Hf-Fe-Ni compound Hf6Fe5Ni (Immm), (0 0 1) surface, 13.2 Å thick film by HSE06 -> work function 4.26 eV
Rh-Al compound Rh8Al (I4/mmm), (1 1 0) surface, 22.7 Å thick film by PBEsol -> work function 5.10 eV
Y-Pd-Bi compound Y6PdBi2 (P-62m), (10-10) surface, 7.2 Å thick film by SOGGA -> work function 3.11 eV
Ba-Sr-In compound BaSr2In3, slab cut parallel to the (101) plane, around 8 Å thick, {310} surface in the parent cubic setting, substitutional Tl on the outermost In sites by r2SCAN (remark: doubtful) -> work function 2.91 eV
ZrTiSe2Te2 (Pm), atomically thin sheet, 2-layer-thick film by rVV10 -> work function 5.17 eV
BaCaSb (barium calcium antimonide) (P4/nmm), (1 0 0) surface, 12.3 Å thick film by HSE12s -> work function 2.67 eV
Ti2CF2, neutral missing Ti atom in a sheet, periodic cell with 45 atoms by HSE06 (remark: doubtful) -> work function 5.15 eV
MgCo2B2 (magnesium cobalt boride) (I4/mmm), (1 0 0) surface, 5.1 Å thick film by PBEsol -> work function 4.63 eV
Sc6Sn2Si (P-62m), (10-10) surface, 6.6 Å film by r2SCAN -> work function 3.66 eV
Cu2TiTe3 (P21/m), sheet, 2 layers by r2SCAN+D3(BJ) -> work function 4.48 eV
B20 nickel monosilicide (P2_13), (0 0 1) surface, 6.7 Å thick film by r2SCAN+rVV10 -> work function 4.73 eV [experiment: NiSi (Pnma): work function = 4.82 eV]
ZrWSi, (001) film, about 8 Å thick (on the ordered crystal's own axes) by vdW-DF-cx -> work function 3.92 eV
Mn-Rh-Al compound MnRh6Al5 (Cmmm), (0 1 0) surface, 6.3 Å thick film by HSE12s -> work function 4.71 eV
Y-Al compound Y2Al (Pnma), (0 1 0) surface, 5.1 Å thick film by PBEsol -> work function 3.14 eV
Ca-Rh-Bi compound CaRhBi2 (P4/nmm), (1 0 0) surface, 6.8 Å thick film by r2SCAN -> work function 3.69 eV
Fe-Co-Pt compound FeCoPt2 (I4/mmm), (1 0 0) surface, 3.8 Å thick film by PBEsol -> work function 5.13 eV
ScMnGe (P4/nmm), (100) surface, 9.5 Å film by r2SCAN (remark: doubtful) -> work function 3.74 eV
MgSc2N (magnesium scandium nitride) (P6_3/mmc), (10-10) surface, 13.9 Å thick film by LDA -> work function 3.16 eV
Ti3GaC (titanium gallium carbide) (P4/mbm), (1 0 0) surface, 11.6 Å thick film by mBEEF -> work function 2.72 eV
Ca3Ag2Zn (P4/mmm), (101) surface, 10.3 Å film by PBEsol -> work function 3.19 eV
Pt-Cu compound Pt3Cu2 (P4/m), (1 1 0) surface, 8.6 Å thick film by HSE06 -> work function 4.88 eV
Ti6C5 (titanium carbide) (C2/m), (1 1 0) surface, 13.1 Å thick film by vdW-DF3-opt1 -> work function 2.98 eV
V-Sn compound VSn2 (P6_422), (0001) surface, 9.7 Å thick film by r2SCAN (remark: doubtful) -> work function 4.24 eV
Fe-Pt compound Fe4Pt5 (I4/mmm), (1 1 0) surface, 5.7 Å thick film by r2SCAN -> work function 4.85 eV
Zr-Mo-Rh compound Zr6MoRh (I4/mmm), (1 0 0) surface, 4.6 Å thick film by r2SCAN -> work function 3.84 eV
TiTe2 (titanium ditelluride) (R-3m), atomically thin sheet, 1L nanosheet by mBEEF -> work function 5.11 eV [experiment: TiTe2 (1T-CdI2 type, P-3m1): work function = 5.5 eV ((001) face, very-low-energy electron diffraction)]
Sn3S4Se2, As-on-Se substitution in a sheet, 25% As doping by r2SCAN (remark: doubtful) -> work function 6.38 eV
MgYAu4Zn2, (11-20) film, about 9 Å thick, with Cd for the outermost Au by PBEsol -> work function 4.09 eV
Nb-Pd compound NbPd2 (I4/mmm), (1 1 0) surface, 9.4 Å thick film by SCAN+rVV10 -> work function 4.83 eV
Y-Pt-Cu compound YPt2Cu (I4/mmm), (1 0 0) surface, 6.1 Å thick film by PBEsol -> work function 3.87 eV
W-Pt compound WPt12 (Im-3), (0 0 1) surface, 7.4 Å thick film by GAM -> work function 5.34 eV
Pt-Ag compound Pt4Ag (C2/m), (1 1 0) surface, 7.8 Å thick film by PBEsol -> work function 5.36 eV